DFT results

## HgCdSTe in No. 160, +2% (0001) biaxial strain, out-of-plane dimension fixed
SG4 results
energy difference ΔE with respect to the unstrained lattice: 6.788 meV atom⁻¹
average in-plane stress (tensile positive): 1.879 GPa

## Bi$_{3}$Se$_{4}$ in No. 166, -3% (0001) biaxial strain, out-of-plane dimension fixed
mBEEF results
density of electronic states g(E) within roughly 0.2 eV on either side of the Fermi level: 0.474 states/eV per atom

## Cs$_{2}$N$_{3}$I in No. 127, fixed Cs$_{2}$N$_{3}$Br cell
GGA-PBEsol results
electron effective mass: 0.58 mₑ

## Na$_{3}$Cl$_{2}$Br in No. 164
GGA-PBEsol results
remark: without LO-TO splitting
ω$_{max}$(Γ): 227 cm-1

## CdSnSTe in No. 8
GGA-PBEsol results
minimum distance from S to its nearest neighbors: 2.689 Å
maximum distance from S to its first-shell neighbors: 3.034 Å

## A15 Nb$_{3}$Sn
PET-MAD-S 1.6 (machine-learned potential) results
ΔH$_{f}$: -0.22 eV per atom
measured: NbSn0.3333 (alloy, Pm-3n): formation enthalpy -21.59 kJ/mol (298 K, Knudsen effusion mass spectrometry at high temperature)

## β-acetonitrile (C$_{2}$H$_{3}$N) in No. 36, P = 3 GPa
HSE06+D3 results
maximum distance from N to its first-shell neighbors: 1.154 Å
volume strain ε$_{V}$: -16.40 %

## SiGe7 in P-4m2, at 3 GPa
HSE06 results
computed smallest direct gap: 1.030 eV

## Mn2Ag2AsS6 in C2/m, C2/m order with 56% unlike pairs
r²SCAN results
remark: doubtful
ΔH$_{f}$: -0.46 eV per atom

## IrSn in No. 63
GGA-PBEsol results
cell volume per atom: 19.2 Å³/atom
measured: IrSn (P63/mmc): volume 19.05 Å³/atom (diffraction)

## BeCd$_{2}$Te$_{3}$ in No. 36
GGA-PBEsol results
median optical transition energy E$_{med}$: 4.204 eV

## Ca$_{2}$MgHgSb$_{4}$ in No. 119
MACE-MPA-0 (machine-learned potential) results
remark: without LO-TO splitting
ω$_{max}$(Γ): 210 cm-1

## Zn$_{2}$PAs$_{3}$ in No. 36
LDA results
remark: doubtful: the gap is so narrow that the bands may be inverted
electron effective mass: 0.33 mₑ

## NbRhCu2Ni2 in Imm2
revTPSS results
density of electronic states g(E) within roughly 0.2 eV on either side of the Fermi level: 0.704 states/eV per atom

## Cu2HgGeSeTe3 in Cm, -2.4% biaxial strain in the (001) plane
WC results
density of electronic states g(E) within roughly 0.2 eV on either side of the Fermi level: 0.065 states/eV per atom

## Ti4AlC2N3 in R3m
LDA results
remark: doubtful: it includes the strain energy of another functional's geometry
ΔH$_{f}$: -1.69 eV per atom